Ag replacing K (Ag_K) in ilmenite-type KO₃Sb (1 in every 8 substituted) was studied in DFT (PBE), where its theoretical widest DOS gap near the Fermi level EF equals 2.063 eV and its theoretical occupied-unoccupied gap equals 2.063 eV.

A neutral Te-site vacancy (V_Te) in CdHgSeTe in P3m1, trigonal (calculated in a cell of 36 atoms) was studied in hybrid DFT (HSE06), where its theoretical widest DOS gap near the Fermi level EF equals 1.354 eV and its theoretical occupied-unoccupied gap equals 1.354 eV.

Within DFT (PBEsol), Si replacing P (Si_P) in IPZn₂ in R3m, rhombohedral (1 in every 7 substituted) (remark: doubtful: the moment doesn't fit the electron count, so bands are partly filled on this k-mesh) is found to have a theoretical widest DOS gap near the Fermi level EF of 0.629 eV and a theoretical occupied-unoccupied gap of 0.000 eV.

Within HSE06@PBE, baddeleyite (O₂Zr) is found to have a theoretical widest DOS gap near the Fermi level EF of 5.543 eV and a theoretical occupied-unoccupied gap of 5.543 eV. Experiment gives it a band gap of 5.5 eV.

A neutral Mg-site vacancy (V_Mg) (site 1 of 2) in MgS in P6₃mc, hexagonal (calculated in a cell of 32 atoms) was studied in PBE+D3, where its theoretical widest DOS gap near the Fermi level EF equals 2.735 eV and its theoretical occupied-unoccupied gap equals 0.319 eV.

Within DFT (PBEsol), Pb replacing In (Pb_In) (site 2 of 2) in GaIn₂P₃ in P3m1, trigonal (1 in every 8 substituted) is found to have a theoretical widest DOS gap near the Fermi level EF of 0.262 eV and a theoretical occupied-unoccupied gap of 0.000 eV.

As replacing Se (As_Se) (next to 3 Cd and 1 Mg) in Cd₂MgSe₄Zn in R3m, rhombohedral (x_As = 25%) was studied in hybrid DFT (HSE06) (remark: doubtful), where its theoretical widest DOS gap near the Fermi level EF equals 0.523 eV, its net μ_spin per cell equals 0.000 Bohr magnetons and its highest spin moment of any atom equals 0.000 Bohr magnetons.

Within PBE+D3(BJ), a neutral S-on-Sn antisite (S_Sn) in HfS₄Sn in P3̄m1, trigonal (calculated in a cell of 24 atoms) is found to have a theoretical widest DOS gap near the Fermi level EF of 0.931 eV and a theoretical occupied-unoccupied gap of 0.931 eV.

Within hybrid DFT (HSE06), a neutral Te-site vacancy (V_Te) (site 1 of 6) in a sheet of Bi₃SbTe₆ (calculated in a cell of 20 atoms) is found to have a theoretical widest DOS gap near the Fermi level EF of 0.830 eV and a theoretical occupied-unoccupied gap of 0.830 eV.

Within HSE06@PBE, AlGaSe₄Zn in I4̄, tetragonal is found to have a theoretical widest DOS gap near the Fermi level EF of 2.881 eV and a theoretical occupied-unoccupied gap of 2.881 eV.

Within DFT (PBEsol), ordered Sn₀.₇₅Ge₀.₂₅O₂ in C2/m, monoclinic is found to have a theoretical widest DOS gap near the Fermi level EF of 0.915 eV and a theoretical occupied-unoccupied gap of 0.915 eV.

Within PBE0, a neutral N-site vacancy (V_N) in willemite-II N₄Si₃ in I4̄3d, cubic (calculated in a cell of 28 atoms) is found to have a theoretical widest DOS gap near the Fermi level EF of 2.603 eV, a theoretical occupied-unoccupied gap of 0.000 eV, a net μ_spin per cell of 1 Bohr magnetons and a highest spin moment of any atom of 0.096 Bohr magnetons. In experiments on undoped N4Si3 (amorphous), the band gap is 5.0 eV (stoichiometric).

Within HSE06@PBE, ordered Mg₀.₇₅Zn₀.₂₅O in C2/m, monoclinic is found to have a theoretical widest DOS gap near the Fermi level EF of 5.150 eV and a theoretical occupied-unoccupied gap of 5.150 eV.

Within PBE+D3, GeO₈Si₂Sn in Imm2, orthorhombic is found to have a theoretical widest DOS gap near the Fermi level EF of 2.667 eV and a theoretical occupied-unoccupied gap of 2.667 eV.

Within HSE06@PBE, CO₄Si in C222₁, orthorhombic is found to have a theoretical widest DOS gap near the Fermi level EF of 8.579 eV and a theoretical occupied-unoccupied gap of 8.579 eV.

A neutral Mg-site vacancy (V_Mg) in BaMgO₆SrTe in F4̄3m, cubic (calculated in a cell of 40 atoms) was studied in SCAN, where its theoretical widest DOS gap near the Fermi level EF equals 3.313 eV and its theoretical occupied-unoccupied gap equals 0.000 eV.

Ge₃N₇SeSi₃ in P1, triclinic (middle dopant–dopant configuration) was studied in hybrid DFT (HSE06), where its theoretical widest DOS gap near the Fermi level EF equals 1.057 eV and its theoretical occupied-unoccupied gap equals 0.675 eV.

Within HSE06@PBE, B₂K₃Nb₃O₁₂ in P31m, trigonal is found to have a theoretical widest DOS gap near the Fermi level EF of 4.388 eV and a theoretical occupied-unoccupied gap of 4.388 eV.

Within PW91, Bi replacing Ti (Bi_Ti) in ilmenite-type O₃TiZn (1 in every 8 substituted) is found to have a theoretical widest DOS gap near the Fermi level EF of 1.557 eV and a theoretical occupied-unoccupied gap of 0.036 eV. In experiments on undoped O3TiZn (R-3), the band gap is 3.1 eV.

Cl replacing F (Cl_F) in beta-F₂Pb (1 in every 16 substituted) was studied in HSE06@PBE, where its theoretical widest DOS gap near the Fermi level EF equals 5.300 eV and its theoretical occupied-unoccupied gap equals 5.300 eV. Experimentally, undoped F2Pb (cubic, Fm-3m) has a band gap of 5.0 eV.

AlGaIn₂N₄ in Cm, monoclinic was studied in HSE06@PBE, where its theoretical widest DOS gap near the Fermi level EF equals 1.589 eV and its theoretical occupied-unoccupied gap equals 1.589 eV.

Within DFT (r2SCAN), vanadium replacing Ti in O₆Pb₂TiZr in P4mm, tetragonal (1 in every 4 substituted) (remark: doubtful) is found to have a theoretical widest DOS gap near the Fermi level EF of 1.323 eV.

SnSi4C5 in P3m1 was studied in HSEsol, where its theoretical widest DOS gap near the Fermi level EF equals 1.479 eV and its theoretical occupied-unoccupied gap equals 1.479 eV.

InS₃Sc in P6₃/mmc, hexagonal was studied in mBJ, where its theoretical widest DOS gap near the Fermi level EF equals 1.657 eV and its theoretical occupied-unoccupied gap equals 1.657 eV.

Al₂NbO₈Ta in Pnc2, orthorhombic was studied in DFT (r2SCAN), where its theoretical widest DOS gap near the Fermi level EF equals 3.449 eV and its theoretical occupied-unoccupied gap equals 3.449 eV.

Mg₂O₃Zn in P3̄m1, trigonal was studied in DFT (LDA), where its theoretical widest DOS gap near the Fermi level EF equals 3.113 eV and its theoretical occupied-unoccupied gap equals 3.113 eV.

Within PBE+D3(BJ), Ga4Te3Se in P3m1 (under +2.25% of biaxial strain in the (0001) plane) is found to have a theoretical widest DOS gap near the Fermi level EF of 0.207 eV and a theoretical occupied-unoccupied gap of 0.207 eV.

Within hybrid DFT (HSE06), ScIn2AlN4 in P-42m is found to have a theoretical widest DOS gap near the Fermi level EF of 2.428 eV and a theoretical occupied-unoccupied gap of 2.428 eV.

Within PBE+D3(BJ), Ge₃N₈Si₂Sn in Pm, monoclinic is found to have a theoretical widest DOS gap near the Fermi level EF of 2.021 eV and a theoretical occupied-unoccupied gap of 2.021 eV.

O₄Rb₂W in P1̄, triclinic was studied in DFT (PBEsol), where its theoretical widest DOS gap near the Fermi level EF equals 4.544 eV and its theoretical occupied-unoccupied gap equals 4.544 eV.

wurtzite CSi was studied in HSE06+D4, where its theoretical widest DOS gap near the Fermi level EF equals 3.186 eV and its theoretical occupied-unoccupied gap equals 3.186 eV. In the lab, it shows a band gap of 3.2 eV (2H).

A neutral As-site vacancy (V_As) (next to 4 In) in As₂GaIn₃P₂ in Amm2, orthorhombic (calculated in a cell of 32 atoms) was studied in DFT (PBE), where its theoretical widest DOS gap near the Fermi level EF equals 0.258 eV and its theoretical occupied-unoccupied gap equals 0.000 eV.